Computed values

We ran DFT (r2SCAN) on GdFe3(BO3)4 (R32) and found that its lattice parameter a is 9.570 Å and its unit cell dimension c is 7.585 Å. In the lab, it shows a = 9.52, c = 7.544 Å (trigonal huntite type, single crystal, 293 K, hexagonal setting, single-crystal X-ray diffraction).

When hexagonal InGaO₃ is calculated with HSEsol, the calculated direct gap E_g^dir is 3.65 eV. In the lab, InGaO3 (β-Ga2O3 type, C2/m) shows a band gap of 3.3 eV (approximate).

When lead fluoride (PbF₂) (Fm-3m) is calculated with optB86b-vdW, the polycrystalline shear modulus G is 22.7 GPa, the orientation-averaged Young's modulus is 61.7 GPa, the ν_iso is 0.359, the elastic stiffness coefficient c11 is 107 GPa, the elastic stiffness coefficient c12 is 55.8 GPa and the elastic stiffness coefficient c13 is 55.8 GPa. Measurements on PbF2 (Fm-3m) find a shear modulus of 22.97 GPa (fluorite, 300 K, Hill average of single-crystal elastic constants, ultrasonic pulse), a Young's modulus of 60.6 GPa (β), a Poisson's ratio of 0.334 (fluorite, 298 K, Hill average of single-crystal elastic constants, resonance), a C11 of 93.4 GPa (CaF2 type, single crystal, 298 K) and a C12 of 47.2 GPa (fluorite, single crystal).

We ran PBE0 on triuranium silicide (U₃Si) (I4/mcm) and found that its ΔE_f is -0.32 eV per atom. When it is measured, the formation enthalpy is -22 kcal/mol (298 K).

We ran revTPSS on CeB6 (Pm-3m) and found that its lattice parameter a is 4.098 Å. In experiments on CeB6 (Pm-3m), a = 4.14 Å (CaB6 type (D21)).

We ran DFT (r2SCAN) on Sc₅Pb₃ (P6₃/mcm) and found that its cohesive energy is 4.16 eV per atom.

We ran rVV10 on silicon hexaboride (SiB₆) (Pm-3m) and found that its atomic volume is 10.2 A^3/atom. In experiments on it, the volume is 10.06 Å³/atom (diffraction).

When RuGa₂ (Fddd) is calculated with r2SCAN+D3, the ΔE_f is -0.47 eV per atom. Measurements on RuGa2 (Fddd) find a formation enthalpy of -0.4249 eV/atom (powder, high-temperature direct synthesis calorimetry).

When ordered In₀.₅Al₀.₅P (I-42d) is calculated with BLYP, the ΔE_f is -0.57 eV per atom.

When rock-salt KCl (Fm-3m) is calculated with rVV10, the atomic volume is 30.3 A^3/atom. In the lab, it shows a volume of 30.94 Å³/atom (diffraction).

When nickel sulfate (NiSO₄) (Cmcm) is calculated with DFT (r2SCAN), the atomic volume is 10.6 A^3/atom. In the lab, NiSO4 (Cmcm) shows a volume of 10.68 Å³/atom (diffraction).

When NbS2Cl2 (C2/m) (on the r2SCAN+rVV10 structure) is calculated with r2SCAN0, the calculated band gap E_g is 3.32 eV. Measurements on NbS2Cl2 (C2/m) find a band gap of 1.89 eV (single crystal, 298 K, indirect, optical absorption).

When tantalum tetrachloride (TaCl₄) (C2/m) is calculated with r2SCAN+D3, the ΔE_f is -1.61 eV per atom. When it is measured, the formation enthalpy is -705 kJ/mol (monoclinic, 298 K).

When cubic lanthanum oxide is calculated with vdW-DF2, the atomic volume is 19.6 A^3/atom. When it is measured, the volume is 18.62 Å³/atom (diffraction).

We ran r2SCAN0 on Ba₃InS₄Cl (I4/mcm) and found that its calculated band gap E_g is 4.90 eV.

When CaB6 (Pm-3m) is calculated with rVV10, the polycrystalline shear modulus G is 85.6 GPa, the orientation-averaged Young's modulus is 216 GPa, the ν_iso is 0.262, the elastic stiffness coefficient c11 is 434 GPa, the elastic stiffness coefficient c12 is 10.0 GPa and the elastic stiffness coefficient c13 is 10.0 GPa. As measured, it has a Young's modulus of 451.11 GPa (293 K).